Simulation summary

[LDA] Ga3O4 [Fd-3m], fixed Co3O4 cell: density of states within about 0.4 eV of the Fermi energy = 0.202 states/eV per atom
[vdW-DF2] WMo2S6 [Cm], (001) plane strained biaxially by -1.5% (remark: doubtful): average electron effective mass = 0.56 m₀
[rigid-ion Morse (force field)] SrTiO3 [Amm2] (remark: doubtful): volume = 12.1 Å³ per atom; vs experimental value: SrTiO3 (Pm-3m): volume 11.91 Å³/atom (diffraction)
[PBEsol] ordered TiTa0.5Nb0.5Ru2 [P4/mmm], (001) plane strained biaxially by +1% (remark: doubtful): density of states within about 0.2 eV of the Fermi energy = 0.831 states/eV per atom
[PBE] Nb2S5 [C2/m]: lowest zone-center optical phonon frequency (negative if imaginary) = -110.8 1/cm
[PET-OMat-S (machine-learned potential)] Y9Sc2InN12 [C2/m]: volume = 14.1 Å³ per atom
[PBE] Hf2PtCu [P4/mmm] (remark: without LO-TO splitting): top zone-centre optical mode = 155 1/cm
[PBE] zinc-blende InSb, +1% [001] uniaxial strain: volume = 36.2 Å³ per atom; vs experimental value: unstrained InSb (F-43m): volume 33.85 Å³/atom (diffraction)
[PBEsol] AlB2P3 [R32]: density of states within about 0.4 eV of the Fermi energy = 0.311 states/eV per atom
[PBEsol] TiAl3 [Cmmm]: volume = 15.9 Å³ per atom
[r2SCAN] Al2GaN3 [P3m1]: shear modulus (VRH average) = 125.7 GPa, Hill Young's modulus E_H = 313.4 GPa, elastic tensor component C11 = 392.7 GPa, elastic tensor component C12 = 136.7 GPa, elastic tensor component C13 = 100.8 GPa
[PBE] Pt3NiGeSi3 [Pm], at 4 gigapascals: longest Ge–X distance (X = first-shell neighbor) = 2.778 Å, ΔV/V_0 = -2.296 %
[LDA+U] BaPbSn2O6 [I4mm], fixed BaPbTi2O6 cell: average electron effective mass = 0.25 m₀
[PBEsol] AlTaO4 [Pbcn]: longest Al–X distance (X = first-shell neighbor) = 1.920 Å
[PBEsol] γ-AlH3, +2% strain along the [100] axis, no transverse cell relaxation: average distance from each atom to its closest neighbor = 1.723 Å, smallest first-neighbour distance of hydrogen = 1.714 Å, longest H–X distance (X = first-shell neighbor) = 1.764 Å
[MACE-MPA-0 (machine-learned potential)] Mg2TiSnO6 [R3]: shear modulus (VRH average) = 75.30 GPa, Hill Young's modulus E_H = 194.1 GPa, elastic tensor component C11 = 286.8 GPa, elastic tensor component C12 = 124.5 GPa, elastic tensor component C13 = 83.04 GPa, elastic tensor component C33 = 239.0 GPa